Simulation summary

## Ni7Zn5C3 (Pmma)
DFT (PBE) results
largest spin moment on one atom: 0.000 μB

## RbPtNiF5 (Imma)
r2SCAN meta-GGA results
largest spin moment on one atom: 1.740 μB

## LaCo2BiO6 (R32), lattice fixed to that of LaTi2BiO6
HSE06 hybrid DFT results
largest spin moment on one atom: 2.199 μB

## FeVO3F (Cmc21)
PBE+U results
largest spin moment on one atom: 4.270 μB

## AgFe2Al3O8 (R3m)
PBE+U results
largest spin moment on one atom: 4.240 μB

## CdMnTe2 (Cm)
DFT (PBE) results
largest spin moment on one atom: 4.160 μB

## Eu3FeO (Pm-3m), -3% biaxial strain in the (110) plane, other dimensions held
DFT (PBEsol) results
largest spin moment on one atom: 6.622 μB

## Rb2KNiF5 (P4/mbm)
r2SCAN meta-GGA results
largest spin moment on one atom: 1.720 μB

## Ba2CaMn3O9 (Cmm2)
r2SCAN meta-GGA results
largest spin moment on one atom: 2.900 μB

## AuCrS2 (P-3m1)
r2SCAN meta-GGA results
largest spin moment on one atom: 3.068 μB

## RbMnSn4 (Pnma)
DFT (PBE) results
largest spin moment on one atom: 3.150 μB

## NiAs2O6 (P-31m)
PW91 results
largest spin moment on one atom: 1.643 μB
expt.: ordered moment 2.11 μB (for Ni, neutron powder diffraction)

## Na2CaCrF7 (Ima2)
PBE+U results
largest spin moment on one atom: 2.910 μB

## Cu4MnFe3O8 (R-3m)
r2SCAN meta-GGA results
largest spin moment on one atom: 4.120 μB

## Sr2HfRuO6 (P4/mmm)
HSEsol results
remark: doubtful: the run may have ended in a false, metastable or unconverged electronic or spin state
largest spin moment on one atom: 0.796 μB

## sodium ferrite (R-3m), ferromagnetic (11-20) planes stacked antiferromagnetically
WC results
largest spin moment on one atom: 1.035 μB
expt.: NaFeO2 (β, Pna21): ordered moment 4.2 μB (for Fe, 290 K)